| crystal | symmetry | case | method | remark | result | expt. |
|---|---|---|---|---|---|---|
| MgBr2 | P-3m1 | - | revTPSS | it relaxed far from the starting structure | length of lattice vector a 3.852 Å; lattice parameter c 7.923 Å | a = 3.81, c = 6.26 Å (CdI2 type) |
| CsDyZnTe3 | Cmcm | - | HSE06+D3 | 4f levels left out | calculated band gap 1.92 eV | band gap = 2.12 eV (approximate value) |
| PbO | P4/nmm | - | HSE06+D3 | - | length of lattice vector a 3.951 Å; lattice parameter c 4.899 Å | a = 3.97, c = 5.02 Å (α, tetragonal) |
| Cs2TeI6 | Fm-3m | - | PBEsol | - | formation energy from the elements -0.83 eV atom⁻¹ | - |
| zinc-blende cuprous chloride | - | - | PBE0 | - | aggregate shear modulus 11.2 GPa; orientation-averaged Young's modulus 31.2 GPa; isotropic Poisson's ratio 0.389; C11 54.9 GPa; C12 42.7 GPa; C13 42.7 GPa | shear modulus = 8.9 GPa, Young's modulus = 24.8 GPa, Poisson's ratio = 0.396 (zincblende, Hill average from single-crystal stiffnesses, ultrasonic pulse), C11 = 45.4 GPa (single crystal, 300 K), C12 = 36.3 GPa (single crystal, 300 K) |
| CeIn3 | Pm-3m | - | r2SCAN+D3 | in its own antiferromagnetic order | total magnetic moment per atom 0.00 Bohr magnetons per atom | - |
| Cu3Mg(OH)6Cl2 | P-3m1 | - | revPBE | - | compressional wave velocity v_p 4.55 km s⁻¹; S-wave velocity V_S 2.58 km s⁻¹; T_Debye 368 K | - |
| C15 GdPt2 | - | - | PBE | - | average volume per atom 19.2 Å³ per atom | volume = 18.54 Å³/atom (diffraction) |
| iridarsenite (iridium diarsenide) | P2_1/c, No. 14 | on the r2SCAN structure | an optimally tuned hybrid with spin-orbit coupling | - | calculated direct band gap 1.31 eV | - |
| monoclinic double perovskite Sr2YbNbO6 | - | - | LDA | - | spin moment per Yb atom 0.81 μB | - |
| gallium(III) bromide | P2_1/c, No. 14 | - | revPBE | it relaxed far from the starting structure | average volume per atom 68.8 Å³ per atom | volume = 32.76 Å³/atom (diffraction) |
| perovskite barium zirconium trisulfide | Pnma, No. 62 | - | PBEsol | - | static dielectric constant κ 67.5 | static permittivity = 80 (distorted perovskite (GdFeO3 type), single crystal, impedance spectroscopy) |